Calculations on Na2In3Br4Cl (C2/m) with GGA-PBEsol yield a longitudinal speed of sound in a polycrystal of 2.591 km/s, a transverse speed of sound in a polycrystal of 1.322 km/s and an elastic Debye temperature of 141.9 K. Calculations on MgCu3B (Pm-3m) with MACE-MPA-0 (machine-learned potential) yield a longitudinal speed of sound in a polycrystal of 4.994 km/s, a transverse speed of sound in a polycrystal of 2.467 km/s and an elastic Debye temperature of 353.2 K. Calculations on VAu2 (Immm) with HSE (remark: not the ground state; doubtful: it relaxed to a cell whose proportions differ from the given one's by over 8%) yield a longitudinal speed of sound in a polycrystal of 3.366 km/s, a transverse speed of sound in a polycrystal of 1.628 km/s and an elastic Debye temperature of 210.8 K. Calculations on ScPt7 (Fm-3m) with MACE-MPA-0 (machine-learned potential) yield a longitudinal speed of sound in a polycrystal of 4.037 km/s, a transverse speed of sound in a polycrystal of 1.853 km/s and an elastic Debye temperature of 247.0 K. With PET-OMAD-S (machine-learned potential), we obtain for Ba3InO (Pm-3m) a longitudinal speed of sound in a polycrystal of 3.105 km/s, a transverse speed of sound in a polycrystal of 1.673 km/s and an elastic Debye temperature of 174.9 K. With r²SCAN, we obtain for Sn3PbGe8 (Cm) a longitudinal speed of sound in a polycrystal of 4.174 km/s, a transverse speed of sound in a polycrystal of 2.447 km/s and an elastic Debye temperature of 268.9 K. With GGA-PBEsol, we obtain for CoTiNi2N (P4/mmm) (remark: doubtful) a longitudinal speed of sound in a polycrystal of 6.152 km/s, a transverse speed of sound in a polycrystal of 2.269 km/s and an elastic Debye temperature of 349.5 K. Calculations on CaMgIn2 (Fm-3m) with optPBE-vdW yield a longitudinal speed of sound in a polycrystal of 3.566 km/s, a transverse speed of sound in a polycrystal of 1.941 km/s and an elastic Debye temperature of 217.8 K. Calculations on Cd2Zn4TeSSe4 (P1) with GGA-PBEsol yield a longitudinal speed of sound in a polycrystal of 4.064 km/s, a transverse speed of sound in a polycrystal of 2.065 km/s and an elastic Debye temperature of 237.4 K. With PET-OMat-S (machine-learned potential), we obtain for SrCaSi (F-43m) a longitudinal speed of sound in a polycrystal of 4.787 km/s, a transverse speed of sound in a polycrystal of 2.787 km/s and an elastic Debye temperature of 284.6 K. With GGA-PBEsol, we obtain for LaYIn2O6 (Pmn21) a longitudinal speed of sound in a polycrystal of 5.849 km/s, a transverse speed of sound in a polycrystal of 2.931 km/s and an elastic Debye temperature of 412.2 K. Calculations on Nb2TiMo (Fm-3m) with SevenNet-0 (machine-learned potential) yield a longitudinal speed of sound in a polycrystal of 4.860 km/s, a transverse speed of sound in a polycrystal of 0.969 km/s and an elastic Debye temperature of 127.8 K. When Nb2TiMo (alloy, Im-3m) is measured, the Debye temperature is 322 K (calorimetric, T^3 term of low-temperature heat capacity). Calculations on Ti2IrNi3 (R-3m) with GGA-PBEsol yield a longitudinal speed of sound in a polycrystal of 6.036 km/s, a transverse speed of sound in a polycrystal of 3.227 km/s and an elastic Debye temperature of 457.5 K. Calculations on YLuSi2O7 (C2) with GGA-PBEsol yield a longitudinal speed of sound in a polycrystal of 6.720 km/s, a transverse speed of sound in a polycrystal of 3.489 km/s and an elastic Debye temperature of 498.1 K. Calculations on TaIrCoNi (I-4m2) with GGA-PBEsol yield a longitudinal speed of sound in a polycrystal of 5.175 km/s, a transverse speed of sound in a polycrystal of 2.636 km/s and an elastic Debye temperature of 374.2 K. With GGA-PBEsol, we obtain for CsRb3As4H4 (P1) (remark: doubtful: it relaxed to a cell whose proportions differ from the given one's by over 8%) a longitudinal speed of sound in a polycrystal of 2.423 km/s, a transverse speed of sound in a polycrystal of 1.371 km/s and an elastic Debye temperature of 154.2 K. Calculations on cubic SrF2 (Fm-3m) with GGA-PBEsol yield a longitudinal speed of sound in a polycrystal of 5.245 km/s, a transverse speed of sound in a polycrystal of 2.815 km/s and an elastic Debye temperature of 371.5 K. Experiment gives SrF2 (Fm-3m) a longitudinal speed of sound of 5.208 km/s (300 K, Hill average of single-crystal elastic constants), a transverse speed of sound of 2.852 km/s (260 K, Hill average of single-crystal elastic constants) and a Debye temperature of 378 K (cubic, single crystal). With PET-OMat-S (machine-learned potential), we obtain for ZrRuS (F-43m) a longitudinal speed of sound in a polycrystal of 5.572 km/s, a transverse speed of sound in a polycrystal of 3.006 km/s and an elastic Debye temperature of 383.7 K. With GGA-PBEsol, we obtain for Ba7CaCd2 (P1) a longitudinal speed of sound in a polycrystal of 2.348 km/s, a transverse speed of sound in a polycrystal of 1.393 km/s and an elastic Debye temperature of 127.5 K. Calculations on LiZnP (F-43m) with PET-OMat-S+D3(BJ) (machine-learned potential) yield a longitudinal speed of sound in a polycrystal of 6.424 km/s, a transverse speed of sound in a polycrystal of 4.061 km/s and an elastic Debye temperature of 540.0 K. With GGA-PBEsol, we obtain for Ca2Ag5AuGa4 (Immm) a longitudinal speed of sound in a polycrystal of 4.026 km/s, a transverse speed of sound in a polycrystal of 2.096 km/s and an elastic Debye temperature of 261.8 K. With LDA, we obtain for Nb6RhPt (Pm-3) a longitudinal speed of sound in a polycrystal of 5.726 km/s, a transverse speed of sound in a polycrystal of 2.894 km/s and an elastic Debye temperature of 379.9 K. Calculations on HfNb2TiN2 (Pm) with GGA-PBEsol yield a longitudinal speed of sound in a polycrystal of 6.551 km/s, a transverse speed of sound in a polycrystal of 3.641 km/s and an elastic Debye temperature of 509.6 K. With GFN1-xTB (tight binding), we obtain for BeAg2I3Br (Cm) a longitudinal speed of sound in a polycrystal of 2.406 km/s, a transverse speed of sound in a polycrystal of 1.174 km/s and an elastic Debye temperature of 120.9 K.